DFT results

According to r²SCAN, In4S3 (#166) has a mass per unit volume of 5.536 g cm⁻³, an average nearest-neighbour interatomic distance of 2.767 Å, a lattice parameter a of 3.968 Å, a lattice constant c of 36.65 Å and an average distance from the S site to its 6 nearest neighbors of 2.842 Å.
In the lab, CsLaS2 (R-3m) shows a = 4.303, c = 24.088 Å. At the GGA-PBEsol level, CsLaS2 (R-3m) shows a mass per unit volume of 4.426 g cm⁻³, an average nearest-neighbour interatomic distance of 3.041 Å, a lattice parameter a of 4.285 Å, a lattice constant c of 23.78 Å and an average distance from the La site to its 6 nearest neighbors of 2.890 Å.
At the r²SCAN level, AgHg2GaS4 (#121) shows a mass per unit volume of 6.186 g cm⁻³, an average nearest-neighbour interatomic distance of 2.392 Å, a lattice parameter a of 5.841 Å, a lattice constant c of 11.13 Å and a mean interatomic distance between sulfur and its 4 nearest neighbouring atoms of 2.495 Å.
At the r²SCAN level, Mo3GeSi2 (P4/mmm) shows a mass per unit volume of 8.075 g cm⁻³, an average nearest-neighbour interatomic distance of 2.634 Å, a lattice parameter a of 3.054 Å, a lattice constant c of 9.188 Å and a mean first-shell distance at the Mo site of 2.789 Å.
At the HSE level, LaAuO2 (R-3m) shows a mass per unit volume of 7.907 g cm⁻³, an average nearest-neighbour interatomic distance of 2.112 Å, a lattice parameter a of 3.865 Å, a lattice constant c of 17.91 Å and an average distance from the Au site to its 2 nearest neighbors of 2.004 Å.
At the r²SCAN level, SrAgSb (P-6m2) shows a mass per unit volume of 6.003 g cm⁻³, an average nearest-neighbour interatomic distance of 3.002 Å, a lattice parameter a of 4.725 Å, a lattice constant c of 4.539 Å and an average distance from the Ag site to its 3 nearest neighbors of 2.728 Å.
At the r²SCAN level, Mg3GeSe4 (#121) shows a mass per unit volume of 3.471 g cm⁻³, an average nearest-neighbour interatomic distance of 2.596 Å, a lattice parameter a of 6.046 Å, a lattice constant c of 12.08 Å and an average distance from the Ge site to its 4 nearest neighbors of 2.730 Å.
According to r²SCAN, ordered Cd0.25Hg0.75S0.25Se0.25Te0.5 (#8) has a mass per unit volume of 7.150 g cm⁻³, an average nearest-neighbour interatomic distance of 2.653 Å, a lattice parameter a of 8.942 Å, a b of 8.933 Å, a lattice constant c of 7.709 Å and a β (conventional cell) of 125.4 °.
At the GGA-PBEsol level, BaIrCuZn (#160) shows a mass per unit volume of 8.617 g cm⁻³, an average nearest-neighbour interatomic distance of 2.631 Å, a lattice parameter a of 4.342 Å, a lattice constant c of 16.24 Å and an average distance from the Ba site to its 14 nearest neighbors of 3.501 Å.
According to rVV10, In2GeCl2Br2 (#71) has a mass per unit volume of 4.190 g cm⁻³, an average nearest-neighbour interatomic distance of 2.869 Å, a lattice parameter a of 4.055 Å, a b of 7.006 Å, a lattice constant c of 14.87 Å and an average distance from the Ge site to its 6 nearest neighbors of 2.755 Å.
At the r²SCAN level, Ag2LuBiTe4 (P2/m) shows a mass per unit volume of 7.931 g cm⁻³, an average nearest-neighbour interatomic distance of 3.042 Å, a lattice parameter a of 7.446 Å, a b of 4.368 Å, a lattice constant c of 7.587 Å and a β (conventional cell) of 109.6 °.
According to r²SCAN, Ti2Ru3Sn (#164) has a mass per unit volume of 9.544 g cm⁻³, an average nearest-neighbour interatomic distance of 2.661 Å, a lattice parameter a of 4.380 Å, a lattice constant c of 5.422 Å and an average distance from the Ti site to its 8 nearest neighbors of 2.681 Å.
At the r²SCAN level, TiWNbC3 (#156) shows a mass per unit volume of 9.448 g cm⁻³, an average nearest-neighbour interatomic distance of 2.185 Å, a lattice parameter a of 3.102 Å, a lattice constant c of 7.608 Å and an average distance from the Nb site to its 6 nearest neighbors of 2.223 Å.
At the r²SCAN level, BaCu2InSn (#119) shows a mass per unit volume of 7.006 g cm⁻³, an average nearest-neighbour interatomic distance of 2.845 Å, a lattice parameter a of 4.549 Å, a lattice constant c of 11.41 Å and an average distance from the Cu site to its 5 nearest neighbors of 2.722 Å.
According to r²SCAN, NiSnGe (F-43m) has a mass per unit volume of 7.812 g cm⁻³, an average nearest-neighbour interatomic distance of 2.584 Å, a mean interatomic distance between tin and its 4 nearest neighbouring atoms of 2.584 Å and a mean interatomic distance between germanium and its 4 nearest neighbouring atoms of 2.584 Å.
According to r²SCAN, RbMgAgTe2 (#119) has a mass per unit volume of 4.867 g cm⁻³, an average nearest-neighbour interatomic distance of 3.062 Å, a lattice parameter a of 4.547 Å, a lattice constant c of 15.60 Å and an average distance from the Rb site to its 8 nearest neighbors of 3.879 Å.
According to r²SCAN, Hf3Sb2 (#166) has a mass per unit volume of 10.74 g cm⁻³, an average nearest-neighbour interatomic distance of 2.957 Å, a lattice parameter a of 6.199 Å, a lattice constant c of 21.71 Å and an average distance from the Hf site to its 11 nearest neighbors of 3.077 Å.
At the r²SCAN level, MgS2 (#205) shows a mass per unit volume of 2.578 g cm⁻³, an average nearest-neighbour interatomic distance of 2.260 Å, a lattice parameter a of 6.108 Å and a mean nearest-neighbour distance of S of 2.092 Å.
According to r²SCAN, La3CaMg2 (#123) has a mass per unit volume of 4.059 g cm⁻³, an average nearest-neighbour interatomic distance of 3.485 Å, a lattice parameter a of 4.017 Å, a lattice constant c of 12.82 Å and a mean first-shell distance at the La site of 3.685 Å.
According to r²SCAN, Al2PAsO8 (Cmmm) has a mass per unit volume of 4.696 g cm⁻³, an average nearest-neighbour interatomic distance of 1.753 Å, a lattice parameter a of 5.890 Å, a b of 6.264 Å, a lattice constant c of 5.517 Å and an average distance from the As site to its 6 nearest neighbors of 1.833 Å.
In the lab, CaNi2P2 (I4/mmm) shows a = 3.916, c = 9.363 Å. At the r²SCAN level, CaNi2P2 (#139) shows a mass per unit volume of 5.175 g cm⁻³, an average nearest-neighbour interatomic distance of 2.411 Å, a lattice parameter a of 3.888 Å, a lattice constant c of 9.315 Å and an average distance from the Ni site to its 4 nearest neighbors of 2.268 Å.
At the r²SCAN level, AuO (#131) shows a mass per unit volume of 11.68 g cm⁻³, an average nearest-neighbour interatomic distance of 2.148 Å, a lattice parameter a of 3.372 Å, a lattice constant c of 5.327 Å and an average distance from the Au site to its 4 nearest neighbors of 2.148 Å.
According to HSE, ordered Na0.5Cs0.5LaTe2 (#10) has a mass per unit volume of 4.854 g cm⁻³, an average nearest-neighbour interatomic distance of 3.327 Å, a lattice parameter a of 8.169 Å, a b of 4.713 Å, a lattice constant c of 8.839 Å and a β (conventional cell) of 108.3 °.
According to r²SCAN, RhCuAl6 (#123) has a mass per unit volume of 4.716 g cm⁻³, an average nearest-neighbour interatomic distance of 2.717 Å, a lattice parameter a of 5.458 Å, a lattice constant c of 3.881 Å and an average distance from the Rh site to its 12 nearest neighbors of 2.741 Å.
At the r²SCAN level, MoWO5 (#38) shows a mass per unit volume of 6.511 g cm⁻³, an average nearest-neighbour interatomic distance of 1.892 Å, a lattice parameter a of 3.780 Å, a b of 3.740 Å, a lattice constant c of 12.98 Å and an average distance from the Mo site to its 6 nearest neighbors of 1.974 Å.
Experimentally, ZnO (Fm-3m) has a density of 6.91 g/cm³ (rock salt) and a = 4.275 Å (rocksalt, powder, 298 K, quenched to 1 bar, X-ray diffraction). At the rev-vdW-DF2 level, rock-salt zinc oxide (#225) shows a mass per unit volume of 6.765 g cm⁻³ and a lattice parameter a of 4.307 Å.
In experiments on Al (phase not stated), the density is 2.7 g/cm³ (4.2 K, 99.7% purity). According to r²SCAN, aluminum (Al) (#191) has a mass per unit volume of 2.720 g cm⁻³, an average nearest-neighbour interatomic distance of 2.670 Å, a lattice parameter a of 4.551 Å, a lattice constant c of 2.755 Å and a mean first-shell distance at the Al site of 2.829 Å.
At the GGA-PBEsol level, K3Cu3As2 (R-3m) shows a mass per unit volume of 3.993 g cm⁻³, an average nearest-neighbour interatomic distance of 2.736 Å, a lattice parameter a of 5.684 Å, a lattice constant c of 20.41 Å and an average distance from the As site to its 3 nearest neighbors of 2.336 Å.
At the HSE level, ZnIn3PTe3Se (#1) shows a mass per unit volume of 5.367 g cm⁻³, an average nearest-neighbour interatomic distance of 2.572 Å, a lattice parameter a of 6.088 Å, a b of 7.384 Å, a lattice constant c of 7.417 Å and a mean interatomic distance between tellurium and its 3 nearest neighbouring atoms of 2.785 Å.
According to r²SCAN, ordered In0.5Ga0.5As0.5P0.25Sb0.25 (#35) has a mass per unit volume of 5.288 g cm⁻³, an average nearest-neighbour interatomic distance of 2.510 Å, a lattice parameter a of 8.393 Å, a b of 8.401 Å, a lattice constant c of 5.983 Å and a mean interatomic distance between phosphorus and its 4 nearest neighbouring atoms of 2.507 Å.
In the lab, TiIr (P4/mmm) shows a = 2.915, c = 3.468 Å (tetragonally distorted CsCl type). According to r²SCAN, TiIr (#123) has a mass per unit volume of 13.41 g cm⁻³, an average nearest-neighbour interatomic distance of 2.703 Å, a lattice parameter a of 2.920 Å, a lattice constant c of 3.489 Å and a minimum distance from Ir to any other atom of 2.703 Å.
According to r²SCAN, AuSn2Bi3 (Cc) has a mass per unit volume of 7.880 g cm⁻³, an average nearest-neighbour interatomic distance of 2.824 Å, a lattice parameter a of 8.132 Å, a b of 14.26 Å, a lattice constant c of 8.173 Å and a β (conventional cell) of 109.2 °.